First-principles data

r2SCAN predicts that Hf<sub>2</sub>GaC (R3m) has a mean atomic volume of 16.3 Å³ per atom.
SevenNet-0 (machine-learned potential) gives Pd<sub>6</sub>CoAl<sub>2</sub> (Fmmm) (remark: doubtful: it relaxed to a cell whose proportions differ from the given one's by over 8%; without LO-TO splitting) a highest optical phonon frequency at Γ of 267 cm⁻¹.
GW (G0W0 from PBE) gives Sr<sub>3</sub>Bi<sub>2</sub>O<sub>8</sub> (R-3m) a calculated smallest direct gap of 3.066 eV.
rVV10 predicts that C<sub>18</sub>H<sub>10</sub>S<sub>4</sub> (P-1) has a conduction-band effective mass of 1.76 m_e.
HSE06 predicts that GaAlAs2 (P3m1) has a unit-cell parameter a of 4.008 angstrom, a cell length c of 19.79 angstrom, a ρ of 4.462 g/cm³ and an avg. NN distance r<sub>NN</sub> of 2.458 angstrom.
r²SCAN+D3(BJ) gives NaAgTlPO<sub>4</sub> (I-4) a conduction-band effective mass of 0.63 m_e.
r2SCAN gives Sc4CGa2 (I4/mmm) a ρ of 4.066 g/cm³, an avg. NN distance r<sub>NN</sub> of 2.395 angstrom, a unit-cell parameter a of 4.478 angstrom, a cell length c of 13.50 angstrom and an avg. 1NN shell distance (Sc site) of 2.244 angstrom.
HSE06 gives ZnGa<sub>6</sub>Al (P4/mmm) (at 10 GPa) an average DOS within approximately ±0.2 eV of the Fermi level of 0.313 states/eV per atom.
WC predicts that Ca<sub>2</sub>Ni<sub>3</sub>As (R-3m) (remark: doubtful: it includes the strain energy of another functional's geometry) has an enthalpy of formation of -0.41 eV per atom.
HSE06 gives MgPd<sub>3</sub>Cu<sub>2</sub> (P-3m1) a calculated bandgap of 0.00 eV.
r2SCAN predicts that Ti2NbMoC3 (Cm) has an average DOS within approximately ±0.2 eV of the Fermi level of 0.395 states/eV per atom.
G0W0+BSE gives Si<sub>2</sub>H<sub>8</sub>N<sub>2</sub> (P2<sub>1</sub>/c) (at 2 GPa) an exciton binding energy (lowest direct state) of 0.631 eV, a lowest bright exciton energy of 4.645 eV and a real part of the complex refractive index at 589 nm with excitonic effects of 1.822.
LAK predicts that TiW2Al5 (P4/mmm) (-0.5% uniaxial strain along [110]) has an average DOS within approximately ±0.2 eV of the Fermi level of 0.488 states/eV per atom.
r2SCAN gives Pd<sub>3</sub>Cu<sub>7</sub> (C2/m) an average DOS within approximately ±0.2 eV of the Fermi level of 0.299 states/eV per atom.
HSE06 predicts that SnPbAs<sub>2</sub> (R3m) (+1.2% [11-20]/[1-100] shear strain) has a calculated bandgap of 0.00 eV.
PBEsol gives TiAg (P4/mmm) a mean atomic volume of 16.3 Å³ per atom. As measured, it has a volume of 17.17 Å³/atom (diffraction).
PBEsol+DMFT gives Ru<sub>3</sub>Ni<sub>2</sub> (R-3m) (at the lattice parameters of Co<sub>3</sub>Ni<sub>2</sub>) a maximum PM-phase persistent d-shell moment of 0.158 μB, a maximum short-time (τ = 0) d-shell moment of 1.536 μB and an effective mass enhancement of 1.412.
AM05 predicts that Mg<sub>4</sub>NiSTe<sub>4</sub> (I-4) has an average DOS within approximately ±0.2 eV of the Fermi level of 0.549 states/eV per atom, a spin polarization near the Fermi level of -86.47 % and a maximum local spin moment of 1.081 μB.
PBEsol predicts that TiTaFeIr (F-43m) has an average DOS within approximately ±0.2 eV of the Fermi level of 0.787 states/eV per atom, an average Fermi velocity of 3.473 10⁵ m/s, a spin polarization near the Fermi level of 34.99 %, a VRH shear modulus G of 64.47 GPa, a Hill Young's modulus E<sub>H</sub> of 177.2 GPa and a C11 of 297.0 GPa.
HISS predicts that USbBi (P4/nmm) has an average DOS within approximately ±0.4 eV of the Fermi level of 0.285 states/eV per atom and a maximum local spin moment of 2.050 μB.
r2SCAN gives Rh<sub>3</sub>AgCu<sub>2</sub>Al<sub>2</sub> (Pmmm) (-0.8% [010] uniaxial strain) an average DOS within approximately ±0.2 eV of the Fermi level of 0.343 states/eV per atom, an E<sub>strain</sub> of 0.604 meV per atom and an applied uniaxial stress (σ > 0 for tension) of -1.856 GPa.
HSE06 gives monoclinic gallium(III) selenide (+1% [010] uniaxial strain) a unit-cell parameter a of 6.715 angstrom, a lattice parameter b of 11.97 angstrom, a cell length c of 6.683 angstrom, a ρ of 4.901 g/cm³, an avg. NN distance r<sub>NN</sub> of 2.386 angstrom and a minimum first-shell distance around Ga of 2.337 angstrom. In experiments on Ga2Se3 (Cc), a = 6.661, b = 11.652, c = 6.649 Å (X-ray powder diffraction, on the paper's own axes).
SevenNet-0 (machine-learned potential) predicts that Mn<sub>3</sub>Ir (Pm-3m) (remark: doubtful: the cell is unstable against strain in DFT) has a B<sub>0</sub> of 371 GPa.
PBEsol predicts that SrGe<sub>2</sub>Te<sub>3</sub> (P-3m1) has a calculated smallest direct gap of 1.100 eV.
HISS gives MoNiAg2Al6 (Amm2) (at 9 GPa) an average DOS within approximately ±0.2 eV of the Fermi level of 0.164 states/eV per atom.
r2SCAN predicts that double perovskite Cs<sub>2</sub>NaYbCl<sub>6</sub> (ε<sub>biax</sub> = +1.2% in the (001) plane) has a mean atomic volume of 30.6 Å³ per atom.
PBEsol predicts that CeCs2I6 (No. 164) (remark: without LO-TO splitting) has a highest optical phonon frequency at Γ of 166 cm⁻¹.
HSE06 predicts that ZnWO4 (C2) has an enthalpy of formation of -1.81 eV per atom. When ZnWO4 (P2/c) is measured, the formation enthalpy is -1231 kJ/mol (298 K, Kubaschewski's thermochemical tables).
MACE-MPA-0 (machine-learned potential) gives ordered Rb<sub>0.5</sub>Cs<sub>0.5</sub>O<sub>3</sub> (Cmmm) (remark: doubtful: it relaxed to a cell whose proportions differ from the given one's by over 8%) a B<sub>0</sub> of 15 GPa.
PBEsol predicts that Pt6Mn5Ru (C2/m) (remark: not the ground state) has a mean atomic volume of 14.1 Å³ per atom.
ADP (force field) gives TaCu<sub>2</sub> (Fd-3m) (ε<sub>biax</sub> = +0.8% in the (110) plane) an E<sub>strain</sub> of 0.702 meV per atom and an average in-plane normal stress (+ tensile, − compressive) of 1.045 GPa.
r2SCAN gives BiInNa2I6 (R3) (+1% equibiaxial strain in (0001)) a calculated smallest direct gap of 1.857 eV.